Simulation summary

## Sn2Ge3Si3 [R3m]
r2SCAN results
frequency of the lowest Γ-point optical mode (negative values denote imaginary frequencies): 45.48 cm⁻¹

## CuRuNb [P6_3/mmc]
PBEsol results
bulk modulus B: 238 GPa

## ordered Ga0.5Al0.5Sb [Pmm2]
HSE06 results
calculated min. direct gap: 1.361 eV

## Ga2In3AgS4Se4 [P-4]
PBEsol results
remark: doubtful: the gap is so narrow that the bands may be inverted
reciprocal of the direction-averaged inverse hole effective mass: 0.871 mₑ

## ZrGa2-type Al2Ti, biaxially strained by -3% in the (100) plane
PBEsol results
calculated band gap: 0.00 eV

## AlW4B [I422]
LDA results
electronic density of states near the Fermi level (within about 0.4 eV): 0.624 states/eV per atom

## MgCaSi2P4 [I-4]
PET-OMat-S (machine-learned potential) results
max. Γ phonon freq. (computed cell): 495.4 cm⁻¹

## CuRh5 [P4/mmm]
PBEsol+SOC results
electronic density of states near the Fermi level (within about 0.2 eV): 1.339 states/eV per atom

## GeSe2 [I4/mcm], on the lattice of PbSe2
HSE06 results
frequency of the lowest Γ-point optical mode (negative values denote imaginary frequencies): -136.1 cm⁻¹

## PbSn3Si2 [Imm2]
PET-OMAD-S (machine-learned potential) results
remark: without LO-TO splitting
maximum zone-center phonon frequency (no LO-TO splitting): 315 cm⁻¹

## TaZrSi [P4/nmm]
HSE06 results
V/N: 18.1 Å³ per atom

## La2SrS2F4 [I4/mmm], biaxially strained by +1% in the (001) plane
PET-MAD-S 1.6 (machine-learned potential) results
strain energy per atom: 1.602 meV/atom
mean in-plane stress σ∥ (positive = tensile): 1.399 GPa

## CoSrF6 [R-3m], under uniaxial strain of +2.25% in the [1-100] direction, other dimensions fixed
HSE06 results
remark: doubtful: a missing or small moment may come from starting with too little spin, or none
maximum site-projected spin moment: 1.128 μB

## ordered GeI0.5Br1.5 [P-3m1]
rVV10 results
formation energy: -0.84 eV per atom

## BaAgIn6 [P4/mmm]
HSE06 results
remark: without LO-TO splitting
maximum zone-center phonon frequency (no LO-TO splitting): 172 cm⁻¹

## rhombohedral lanthanum cobalt oxide
HSE06 results
max. Γ phonon freq. (computed cell): 741.2 cm⁻¹

## BClBrI [P2_1/m], under 2 GPa
LDA results
V/N: 25.3 Å³ per atom

## ordered InP0.75Sb0.25 [Amm2]
r2SCAN+D3(BJ)-ATM results
V/N: 27.7 Å³ per atom

## ordered MgNi2As0.5P1.5 [Amm2], under +1.8% shear between [100] and [001]
HSE06 results
electronic density of states near the Fermi level (within about 0.2 eV): 0.294 states/eV per atom
strain energy per atom: 0.323 meV/atom
tangential stress: 0.441 GPa

## rock-salt strontia [Fm-3m]
PET-OMat-S (machine-learned potential) results
V/N: 17.6 Å³ per atom
measured: volume = 17.19 Å³/atom (298 K, diffraction)

## Mg2CdO3 [I4/mmm]
PBEsol0 results
V/N: 10.6 Å³ per atom

## Hf2ZrSSe5 [Cm], -1% biaxial strain in the (001) plane
mTASK results
calculated min. direct gap: 2.146 eV

## Hf2YN3 [P-3m1]
vdW-DF2 results
electronic density of states near the Fermi level (within about 0.2 eV): 0.276 states/eV per atom

## MnRb2Cl5Br [I4mm]
PBEsol results
polycrystalline shear modulus in the Voigt-Reuss-Hill approximation: 7.48 GPa
E_Hill: 18.94 GPa
elastic modulus C11: 24.62 GPa
elastic modulus C12: 6.35 GPa
elastic modulus C13: 9.85 GPa
elastic modulus C33: 20.00 GPa